Calculated properties

1. wurtzite magnesium telluride: PET-OMAD-S (machine-learned potential) volume per atom 33 Å³/atom [observed: volume = 33.00 Å³/atom (diffraction)]
2. Mo2CuAl5 in P4/mmm: DFT-PBE electronic density of states near the Fermi level (within about 0.4 eV) 0.190 states/eV per atom
3. TiAsTe in Immm, (100) surface, 3.5 Å film: DFT (LDA) (remark: doubtful: it includes the strain energy of another functional's geometry) surface energy per unit area 0.9 J/m²
4. ferroelectric lithium tantalate in R3c: DFT-PBEsol unit cell dimension a 5.139 Å, c-axis lattice parameter 13.77 Å [observed: a = 5.151, c = 13.775 Å (synchrotron powder X-ray diffraction)]
5. Pb3Y in Pm-3m: PET-OMat-S (machine-learned potential) volume per atom 29 Å³/atom [observed: volume = 28.05 Å³/atom (diffraction)]
6. AlGa2Sb3 in P3m1: HSE06@PBE theoretical lowest direct bandgap 0.853 eV
7. Ga3AsP2 in Cmc21, (100) face, 11.6 Å slab: DFT-PBEsol electron affinity 4.0 eV
8. half-Heusler SnPtZr, (110) face, 13.6 Å slab: DFT-r2SCAN vacuum work function 4.2 eV
9. Hf2SnSiO8 in Pmmm: SevenNet-l3i5 (machine-learned potential) elastic Debye temperature θD 528.1 K
10. Mo4SeS5Te2, sheet: LAK (remark: doubtful) ionization energy 5.6 eV
11. WTl2Cl6 in Fm-3m, neutral W(Tl), supercell size: 36 atoms, reference: pure elements: r2SCAN+SOC defect formation enthalpy ΔHf 9.4 eV
12. Ge4Si3 in R3m, neutral V(Si) (site 2 of 6), supercell size: 42 atoms, chemical potential limit: Ge-rich: DFT-PBEsol (remark: doubtful) defect formation enthalpy ΔHf 2.5 eV
13. α-germanium monoselenide in Pnma, sheet, 1 monolayer: DFT-PBEsol electron affinity 3.5 eV [observed: GeSe (Pnma): electron affinity = 4.27 eV (ionisation energy less the band gap)]
14. rock-salt scandium monosulfide in Fm-3m, (001) face, 10.3 Å slab: DFT (LDA) vacuum work function 3.0 eV
15. tetragonal tungsten disilicide in I4/mmm, (001) face, 3.9 Å slab: PW91 electronic density of states near the Fermi level (within about 0.2 eV) 1.094 states/eV per atom
16. GaIn3TeSe3 in P3m1, Bi(Te), 1/4 substitution: PBEsol+D3 (remark: doubtful: the moment doesn't fit the electron count, so bands are partly filled on this k-mesh) net spin magnetization integrated over the cell 0.659 μB, max. atomic spin moment ms 0.285 μB
17. Ti2GaAl in Pmmm, Ta substituting for Ti, under +1% of biaxial strain in the (001) plane ({100} on the underlying tetragonal axes), 12.5% Ta: DFT-PBE electronic density of states near the Fermi level (within about 0.4 eV) 0.763 states/eV per atom
18. dicesium trisulfide in Cmc21, (100) face, 15.7 Å slab: DFT-PBE ionization energy 4.2 eV
19. ZrHf2S5Se in P3m1: r2SCAN+D3(BJ) formation enthalpy -1.8 eV/atom
20. strontium titanium oxide in P63/mmc, neutral V(Sr) (9-fold site), supercell size: 30 atoms, reference: pure elements: DFT-r2SCAN (remark: doubtful: it includes the strain energy of another functional's geometry) defect formation enthalpy ΔHf 9.8 eV
21. Sn2GeSSe5, In(Sn) (next to 2 S and 4 Se) in a sheet, doped with 16.7% indium: r2SCAN+rVV10 (remark: doubtful) net spin magnetization integrated over the cell 1 μB
22. ordered SrSe0.75S0.25 in Pm-3m: SevenNet-l3i5+D3(BJ) (machine-learned potential) formation enthalpy -2.2 eV/atom
23. 2H-tungsten telluride in P63/mmc, sheet, 3L: HSE06@PBE theoretical lowest direct bandgap 1.423 eV
24. GaScS3 in P3m1: DFT-PBE theoretical VBM–CBM gap 1.3 eV